Calculated properties

Eu2Co3Ga10 (P4/mbm)
functional: PBE+U
a-axis lattice constant: 8.713 Å
c-axis lattice parameter: 6.754 Å

CsCl-type LiAu, +3% biaxial strain in the (111) plane
functional: PBE
electronic density of states near the Fermi level (within about 0.2 eV): 0.231 states/eV per atom
mean Fermi velocity ⟨vF⟩: 11.16 10⁵ m/s

SrMgO2 (R-3m)
functional: LDA
low-frequency dielectric constant: 16

HfZrN2 (C2/m)
functional: PET-OMat-S (machine-learned potential)
V/N: 12 Å3/atom

In3Au2CuSn6 (P-3m1)
functional: PET-OMat-S (machine-learned potential)
V/N: 27 Å3/atom

Nb4CN3 (Pm)
functional: PBE
electronic density of states near the Fermi level (within about 0.2 eV): 0.452 states/eV per atom

Nb2AlNi (Pmm2), at 8 GPa
functional: r²SCAN+rVV10
calculated electronic band gap: 0.0 eV

AuSn3 (I4/mmm)
functional: r²SCAN
remark: doubtful
mean Fermi velocity ⟨vF⟩: 10.71 10⁵ m/s

TaNb3As2Bi2 (Cm), -3% biaxial strain in the (010) plane
functional: PBEsol
a-axis lattice constant: 12.03 Å
unit-cell edge length b: 3.709 Å
c-axis lattice parameter: 7.148 Å
D_calc: 11.15 g/cc
average nearest-neighbor distance ⟨dNN⟩: 2.638 Å
shortest Ta–X distance (X in the first shell): 2.546 Å

tetragonal ZrOS (P4/nmm), +3% uniaxial strain along [110]
functional: PBEsol
V/N: 14 Å3/atom
expt.: unstrained ZrOS (P213): volume = 15.40 Å³/atom (diffraction)

RhZr (Pm-3m)
functional: MACE-MPA-0 (machine-learned potential)
V/N: 18 Å3/atom
expt.: volume = 17.89 Å³/atom (diffraction)

MoNbSi4 (Amm2)
functional: PBEsol
ΔEf: -0.4 eV/atom

α-quartz-type CO2, at 7.5 GPa
functional: PBEsol
V/N: 7 Å3/atom
expt.: CO2 (Pa-3) at ambient pressure: volume = 14.82 Å³/atom (150 K, diffraction)

PdNi3Ag2Sn2 (Pm)
functional: SevenNet-0 (machine-learned potential)
remark: without LO-TO splitting
highest-frequency Γ mode without LO–TO splitting: 208 cm-1

HfSi4C5 (P3m1)
functional: PBE
calculated electronic band gap: 1.2 eV

Zn5S4Se (R3m)
functional: PBEsol
D_calc: 4.463 g/cc
average nearest-neighbor distance ⟨dNN⟩: 2.330 Å
a-axis lattice constant: 3.830 Å
c-axis lattice parameter: 46.94 Å
mean distance d_avg of the 4 nearest atoms from the Zn site: 2.346 Å